DFT (r2SCAN) gives Ce4Ni3Ga16 (P4/mmm) a bulk modulus of 86 GPa. HSE06, of the electrons alone, at long wavelengths predicts that tetragonal magnesium tantalate (#136) has a birefringence of 0.090 and a refractive index of 2.087. In the lab, it shows a refractive index of 2.18 (along c, direct focusing in a polarizing microscope). DFT (r2SCAN) gives tetragonal Sc2TiN3 (#139) a density of 4.67 g/cm³, an energy above competing phases of 22 meV/atom, a cohesive energy of 6.60 eV/atom and a states at Fermi level of 0.23 per eV per atom. r2SCAN+rVV10 gives trigonal Sn2Sb2Se5 (#164) a shear modulus of 24 GPa and a Young's modulus of 61 GPa. DFT (r2SCAN) predicts that cubic YCu3O4 (#223) has an elongation of the equilibrium shape of 1, a flatness of the equilibrium shape of 1, a mean surface energy of the equilibrium shape of 0.931 J/m², a formation energy of a 5 nm particle of -1.542 eV per atom and a sphericity of the equilibrium shape of 0.95. DFT (r2SCAN) gives the F_i defect in rhombohedral Pt5Cu3 (#166) a binding energy of one added F atom of 0.53 eV, a volume that one added F atom takes up of 8.5 Å³ and a change of the cell's net moment with one F atom added of 0.00 μB. DFT (r2SCAN) predicts that orthorhombic Na2Zn3 (#71) has a shear modulus of 18 GPa and a Young's modulus of 45 GPa. DFT (r2SCAN) predicts that MAX-phase Ta2GaC (spin-paired calculation) has a calculated band gap of 0.00 eV. DFT (r2SCAN) predicts that monoclinic ordered Ga0.125Al0.875N (#8) (remark: no self-trapped carrier was found) has a hole self-trapping energy of 0.00 eV. DFT (r2SCAN) predicts that a (102) slab of orthorhombic ScPd2Sn2 (#59) has a surface energy of 1.07 J/m2. DFT (r2SCAN) gives orthorhombic ScOsP (#46) a bulk modulus of 206 GPa. DFT (r2SCAN) gives the (001) surface of Ag2HgSiSeS3 (Cm) a surface energy of 0.30 J/m2. HISS gives Li2MgSiO4 (Pc) a calculated band gap by HISS of 7.96 eV and a calculated excess of the least direct gap over the band gap by HISS of 0.15 eV. DFT (r2SCAN) predicts that rhombohedral Ba3Pt8Tl (#160) has a bulk modulus of 122 GPa. DFT (r2SCAN) predicts that the N_i defect in tetragonal LaMg6Ga2 (#123) (remark: sensitive to the k-mesh) has a binding energy of one added N atom of 1.46 eV. hybrid DFT (HSE06) predicts that RbLiHPO3 (C2) has a calculated least direct gap of 7.73 eV.